{"compound": "demicheleite-(Cl) (BiSCl)", "space_group": "Pnma", "system": "-4.5% uniaxial strain along [010]", "observed": "unstrained BiSCl (SbSI type, Pnma): band gap = 1.89 eV", "method": "GW (G₀W₀@PBE)", "calculated smallest direct gap [eV]": 2.785}
{"compound": "Pt (platinum)", "observed": "volume = 15.08 Å³/atom (diffraction)", "method": "r2SCAN meta-GGA", "volume [Å³/atom]": 15.4}
{"compound": "AlPO4 (aluminium phosphate)", "space_group": "I-4", "system": "-1.2% uniaxial strain parallel to [110]", "method": "AM05", "energy relative to the unstrained cell [meV/atom]": 0.212, "uniaxial stress, positive in tension [GPa]": -0.375}
{"compound": "AgCrSe2 (silver chromium diselenide)", "space_group": "R-3m", "method": "PET-OMat-S (machine-learned potential)", "elastic constant C11 [GPa]": 97.37, "elastic constant C12 [GPa]": 45.45, "elastic constant C13 [GPa]": 49.13, "elastic constant C33 [GPa]": 83.60, "elastic constant C44 [GPa]": -6.27}
{"compound": "CaZnFe4O8", "space_group": "R3m", "method": "rigid-ion Morse (force field)", "volume [Å³/atom]": 10.9}
{"compound": "TaPbS2", "space_group": "P63/mmc", "system": "(0001)-plane biaxial strain: -1.6%", "method": "SCAN", "remark": "doubtful", "density of states within about 0.2 eV of the Fermi level [states/eV per atom]": 0.357}
{"compound": "B1 lead telluride", "system": "+2% uniaxial strain parallel to [001]", "observed": "unstrained PbTe (Fm-3m): volume = 33.60 Å³/atom (diffraction)", "method": "GFN1-xTB (tight binding)", "volume [Å³/atom]": 30.8}
{"compound": "SnReTe4", "space_group": "P-6m2", "system": "under 3 GPa", "method": "optB86b-vdW", "magnetic moment [μB/atom]": 0.02}
{"compound": "Y2MgZrO6", "space_group": "P21/c", "system": "on the lattice of Y2CdZrO6", "method": "HSE06@PBE", "calculated band gap [eV]": 5.40}
{"compound": "CsCuO", "space_group": "Cmcm", "method": "PBE0", "calculated band gap [eV]": 3.02}
{"compound": "Co4Pt3Pd", "space_group": "Pmmm", "system": "under 4 GPa", "method": "EAM (force field)", "volume [Å³/atom]": 12.7}
{"compound": "InGaAlP3", "space_group": "P3m1", "system": "in the InGaAlAs3 lattice", "method": "HSE06 hybrid DFT", "calculated band gap [eV]": 1.47}